Crystal & Space group & Case & experiment & Functional & Result \\
\hline
Bi$_{2}$S$_{3}$ & R$\bar{3}$c, #167 & - & Bi2S3 (bismuthinite, Pnma): density 6.78 g/cm³ & HSE06 hybrid DFT & volumetric mass density 6.132 g/cc; avg. NN distance r$_{NN}$ 2.748 Å; a 7.207 Å; c-axis length 18.57 Å; ⟨d$_{NN}$⟩ (S site, 8-fold coordination) 3.244 Å \\
ordered GeS$_{0.25}$Se$_{0.5}$Te$_{0.25}$ & Cmmm, #65 & - & - & r2SCAN meta-GGA & volumetric mass density 5.586 g/cc; avg. NN distance r$_{NN}$ 2.780 Å; a 7.987 Å; unit-cell edge length b 11.30 Å; c-axis length 4.004 Å; ⟨d$_{NN}$⟩ (Ge site, 6-fold coordination) 2.829 Å \\
Sn$_{2}$Si$_{2}$CGe$_{3}$ & Amm2, #38 & - & - & r2SCAN meta-GGA & volumetric mass density 4.972 g/cc; avg. NN distance r$_{NN}$ 2.293 Å; a 3.901 Å; unit-cell edge length b 7.935 Å; c-axis length 11.30 Å; mean nearest-neighbour distance of Si 2.334 Å \\
ScInZr$_{2}$O$_{4}$ & Cmmm, #65 & - & - & r2SCAN meta-GGA & volumetric mass density 6.393 g/cc; avg. NN distance r$_{NN}$ 2.183 Å; a 6.801 Å; unit-cell edge length b 10.15 Å; c-axis length 3.056 Å; ⟨d$_{NN}$⟩ (O site, 6-fold coordination) 2.384 Å \\
SnAs & P6$_{3}$/mmc, #194 & - & - & GGA-PBEsol & volumetric mass density 6.769 g/cc; avg. NN distance r$_{NN}$ 2.879 Å; a 3.956 Å; c-axis length 7.010 Å; ⟨d$_{NN}$⟩ (Sn site, 6-fold coordination) 2.879 Å \\
L12 TiAl$_{3}$ & Pm$\bar{3}$m, #221 & (001) biaxial strain, ε = +1% & unstrained TiAl3 (I4/mmm): density 3.4 g/cm³ & r2SCAN meta-GGA & volumetric mass density 3.409 g/cc; avg. NN distance r$_{NN}$ 2.803 Å; minimum first-shell distance around Al 2.803 Å; d$_{max}$ from Al to its first coordination shell 2.825 Å; (001) out-of-plane strain -0.614 % \\
HfZr2N4 & Cm & - & - & r2SCAN meta-GGA & volumetric mass density 7.355 g/cc; avg. NN distance r$_{NN}$ 2.165 Å; a 10.68 Å; unit-cell edge length b 3.230 Å; c-axis length 5.666 Å; interaxial angle β in the conventional cell 105.6 degrees \\
ScCu$_{2}$NiB & P4/mmm, #123 & - & - & r2SCAN meta-GGA & volumetric mass density 6.455 g/cc; avg. NN distance r$_{NN}$ 2.144 Å; a 3.959 Å; c-axis length 3.964 Å; ⟨d$_{NN}$⟩ (Cu site, 2-fold coordination) 1.980 Å \\
GaAl$_{3}$As$_{2}$BiSb & Cm, #8 & - & - & r2SCAN meta-GGA & volumetric mass density 4.934 g/cc; avg. NN distance r$_{NN}$ 2.526 Å; a 14.03 Å; unit-cell edge length b 4.214 Å; c-axis length 7.296 Å; interaxial angle β in the conventional cell 99.98 degrees \\
Y$_{4}$AgGa & P4/mmm, #123 & - & - & r2SCAN meta-GGA & volumetric mass density 5.472 g/cc; avg. NN distance r$_{NN}$ 3.111 Å; a 3.546 Å; c-axis length 12.87 Å; ⟨d$_{NN}$⟩ (Ga site, 12-fold coordination) 3.244 Å \\
ordered WSi$_{0.5}$Ge$_{0.5}$ & P2/m, #10 & - & - & r2SCAN meta-GGA & volumetric mass density 13.02 g/cc; avg. NN distance r$_{NN}$ 2.560 Å; a 2.809 Å; unit-cell edge length b 3.971 Å; c-axis length 5.441 Å; interaxial angle β in the conventional cell 100.3 degrees \\
2H-Ge & - & - & Ge (P63/mmc): a = 3.986, c = 6.577 Å (nanostructure, synchrotron X-ray diffraction); Ge (diamond, Fd-3m): density 5.36 g/cm³ (293 K) & r2SCAN meta-GGA & volumetric mass density 5.285 g/cc; avg. NN distance r$_{NN}$ 2.452 Å; a 3.996 Å; c-axis length 6.600 Å; ⟨d$_{NN}$⟩ (Ge site, 4-fold coordination) 2.456 Å \\